First-principles data

With r2SCAN, we obtain for CdSnGeZnO4 (Pm) a unit-cell edge length a of 4.756 Å, a lattice constant b of 3.172 Å, a length of lattice vector c of 7.708 Å, a theoretical density of 6.188 g/cm^3, an avg. NN distance rNN of 2.002 Å and a conventional unit cell angle β of 91.43 deg.
With r2SCAN, we obtain for AlLu (Pm-3m) a unit-cell edge length a of 3.492 Å, a theoretical density of 7.873 g/cm^3, an avg. NN distance rNN of 3.024 Å and a Lu–neighbour distance averaged over the 8 closest atoms of 3.024 Å.
Calculations on Sn2Rh (I4/mcm) (ε_biax = +3% in the (110) plane) with r2SCAN yield a unit-cell edge length a of 6.459 Å, a length of lattice vector c of 5.880 Å, a theoretical density of 9.228 g/cm^3, an avg. NN distance rNN of 2.815 Å, a shortest bond length from Rh to its first coordination sphere of 2.790 Å and a longest Rh bond length in the first coordination shell of 2.940 Å. Measurements on unstrained Sn2Rh (CoGe2 type) find a density of 9.39 g/cm³ (low-temperature form). Measurements on unstrained Sn2Rh (CuAl2 type (C16), I4/mcm) find a = 6.398, c = 5.643 Å (high-temperature modification, X-ray diffraction).
With PBEsol, we obtain for AlPdTe4 (P-1) a unit-cell edge length a of 4.054 Å, a lattice constant b of 6.637 Å, a length of lattice vector c of 6.733 Å, a theoretical density of 7.119 g/cm^3, an avg. NN distance rNN of 2.704 Å and an Al–neighbour distance averaged over the 6 closest atoms of 2.765 Å.
Calculations on CuAl (P6/mmm) (uniaxial [1-100] strain of -2.4%) with r2SCAN yield a unit-cell edge length a of 4.919 Å, a theoretical density of 5.093 g/cm^3, an avg. NN distance rNN of 2.480 Å, a shortest bond length from Al to its first coordination sphere of 2.459 Å, a longest Al bond length in the first coordination shell of 2.526 Å and an average Poisson strain of 0.780 %. Experimentally, unstrained CuAl (η, C2/m) has a density of 5.31 g/cm³.
With PBEsol, we obtain for monoclinic SnCu2S3 a unit-cell edge length a of 6.592 Å, a lattice constant b of 11.41 Å, a length of lattice vector c of 6.616 Å, a theoretical density of 4.847 g/cm^3, an avg. NN distance rNN of 2.293 Å and a conventional unit cell angle β of 109.7 deg. Measurements on it find a = 6.66, b = 11.54, c = 6.66 Å (powder, XRD, on the paper's own axes) and a density of 4.708 g/cm³ (monoclinic, single crystal, X-ray density).
With HSE06, we obtain for ordered CdS0.5Te0.5 (Pmn21) (under an applied pressure of 0.5 GPa) a unit-cell edge length a of 4.382 Å, a lattice constant b of 8.809 Å, a length of lattice vector c of 6.154 Å, a theoretical density of 5.376 g/cm^3, an avg. NN distance rNN of 2.612 Å and a shortest bond length from Cd to its first coordination sphere of 2.541 Å.
With r2SCAN, we obtain for Zr3N4 (R-3m) (ε_biax = +0.8% in the (0001) plane) a unit-cell edge length a of 3.462 Å, a length of lattice vector c of 25.18 Å, a theoretical density of 6.285 g/cm^3, an avg. NN distance rNN of 2.163 Å, a shortest bond length from Zr to its first coordination sphere of 2.063 Å and a longest Zr bond length in the first coordination shell of 2.296 Å. When unstrained Zr3N4 (cubic (c-Zr3N4), I-43d) is measured, the density is 7.15 g/cm³.
With r2SCAN, we obtain for Cd4BeSe5 (I-4) (under an applied pressure of 2 GPa) a unit-cell edge length a of 9.234 Å, a length of lattice vector c of 5.894 Å, a theoretical density of 5.640 g/cm^3, an avg. NN distance rNN of 2.424 Å and an average distance from the Se site to its first coordination shell of 2.424 Å.
With PBEsol, we obtain for Au3V (R-3m) a unit-cell edge length a of 5.731 Å, a length of lattice vector c of 7.001 Å, a theoretical density of 16.05 g/cm^3, an avg. NN distance rNN of 2.861 Å and a V–neighbour distance averaged over the 12 closest atoms of 2.863 Å.
With r2SCAN, we obtain for BeTe (F-43m) (ε_biax = +0.5% in the (111) plane) a unit-cell edge length a of 5.678 Å, a theoretical density of 4.957 g/cm^3, an avg. NN distance rNN of 2.452 Å, a shortest bond length from Te to its first coordination sphere of 2.452 Å, a longest Te bond length in the first coordination shell of 2.461 Å and an ε⊥ (normal to the (111) plane) of -0.192 %. When unstrained BeTe (sphalerite, F-43m) is measured, a = 5.61 Å. When unstrained BeTe (zincblende, F-43m) is measured, the density is 5.09 g/cm³ (calculated (X-ray) density).
Calculations on YSF (Pnma) with r2SCAN yield a unit-cell edge length a of 11.45 Å, a lattice constant b of 4.021 Å, a length of lattice vector c of 5.347 Å, a theoretical density of 3.777 g/cm^3, an avg. NN distance rNN of 2.419 Å and a shortest bond length from S to its first coordination sphere of 2.700 Å. As measured, YSF (hexagonal β, P63/mmc) has a density of 3.93 g/cm³ (293 K, directly measured, not X-ray, direct density measurement).